First-principles data

Cs2NaRhF6 [Fm-3m]; HSE06 hybrid DFT; calculated minimum direct energy gap 4.43 eV
cubic perovskite NaMgF₃; HSE06 hybrid DFT; calculated minimum direct energy gap 8.80 eV
rhombohedral CsPbF₃ [R3c]; HSE06 hybrid DFT; calculated minimum direct energy gap 4.48 eV
monoclinic NbMoO₅(OH) [Pc]; r2SCANh; calculated minimum direct energy gap 3.87 eV; density ρ 4.34 g/cm³
ErPO4 [Cmcm]; HSE06 hybrid DFT (remark: 4f levels left out); calculated minimum direct energy gap 6.91 eV
rhombohedral Na₂LiScH₆ [R3]; HSE06 hybrid DFT; calculated minimum direct energy gap 4.16 eV
orthorhombic CN [Pnnm]; HSE06 hybrid DFT; calculated minimum direct energy gap 6.07 eV
orthorhombic ZrB₂O₄F₂ [Fmm2]; HSE06 hybrid DFT; calculated minimum direct energy gap 6.33 eV; density ρ 3.23 g/cm³
rhombohedral Li₄CeGe₂ [R3̄m]; HSE06 hybrid DFT; calculated minimum direct energy gap 0.82 eV
monoclinic FePtP₆ [C2/m]; HSE06 hybrid DFT; calculated minimum direct energy gap 0.58 eV
monoclinic HgAlF₄ [C2/m]; HSE06 hybrid DFT; calculated minimum direct energy gap 4.95 eV; density ρ 5.16 g/cm³; signed distance to the hull of all other phases (positive above) 12 meV atom⁻¹
wurtzite CdO [P6₃mc]; HSE06 hybrid DFT; calculated minimum direct energy gap 1.10 eV; density ρ 6.54 g/cm³; signed distance to the hull of all other phases (positive above) 15 meV atom⁻¹; vs experimental value: CdO (cubic, Fm-3m): density = 8150 kg/m³ (298 K); CdO (rock salt, Fm-3m): smallest direct gap = 2.3 eV
rhombohedral AgBe₂AlS₄ [R3m]; HSE06 hybrid DFT; calculated minimum direct energy gap 3.67 eV
hexagonal CaIn₂P₂ [P6₃/mmc]; HSE06 hybrid DFT; calculated minimum direct energy gap 1.26 eV
rhombohedral RbInZrBr₆ [R3]; HSE06 hybrid DFT; calculated minimum direct energy gap 3.40 eV
RaBa2Cl6 [P-62m]; HSE06 hybrid DFT; calculated minimum direct energy gap 5.88 eV
β-K2SO4-type Tl₂SeO₄; HSE06 hybrid DFT; calculated minimum direct energy gap 4.47 eV
PbGe4Se5 [R3m]; HSE06 hybrid DFT; calculated minimum direct energy gap 0.67 eV
CuNbBr3Cl3 [R3]; HSE06 hybrid DFT; calculated minimum direct energy gap 1.55 eV
orthorhombic CsBi₂CuS₄ [Cmc2₁]; HSE06 hybrid DFT; calculated minimum direct energy gap 1.27 eV
elpasolite Rb₂NaScF₆; HSE06 hybrid DFT; calculated minimum direct energy gap 9.38 eV
Bi4AlB11S24 [P1]; HSE06 hybrid DFT; calculated minimum direct energy gap 3.02 eV; calculated band gap with SOC 2.51 eV
trigonal Tb₆MgO₆Cl₈ [P3̄m1]; HSE06 hybrid DFT (remark: 4f levels left out); calculated minimum direct energy gap 6.22 eV
rhombohedral LiNbS₂ [R3m]; HSE06 hybrid DFT; calculated minimum direct energy gap 1.87 eV
tetragonal SrSiN₂ [I4̄2d]; HSE06 hybrid DFT; calculated minimum direct energy gap 4.77 eV; vs experimental value: SrSiN2 (P21/c): band gap = 4.2 eV (powder, diffuse reflectance)
W2O3(BO3)2 [Pba2]; HSE06 hybrid DFT; calculated minimum direct energy gap 3.92 eV
tetragonal BaAl₂Te₄ [I422]; HSE06 hybrid DFT; calculated minimum direct energy gap 2.46 eV
tetragonal BaRe₂O₈ [I4̄m2]; HSE06 hybrid DFT; calculated minimum direct energy gap 5.58 eV
dolomite-type BaSn(BO₃)₂; DFT (PBEsol); calculated minimum direct energy gap 4.14 eV
monoclinic CsAsO₂ [Cc]; HSE06 hybrid DFT; calculated minimum direct energy gap 4.26 eV
tetragonal In₂S₃ [I4₁md]; HSE06 hybrid DFT; calculated minimum direct energy gap 2.88 eV; density ρ 3.47 g/cm³; signed distance to the hull of all other phases (positive above) 30 meV atom⁻¹; vs experimental value: In2S3 (I41/amd): density = 4.63 g/cm³; In2S3 (β, I41/amd): smallest direct gap = 2.03 eV (300 K, optical)
orthorhombic Sr₃PbO₄ [Fmm2]; HSE06 hybrid DFT; calculated minimum direct energy gap 3.45 eV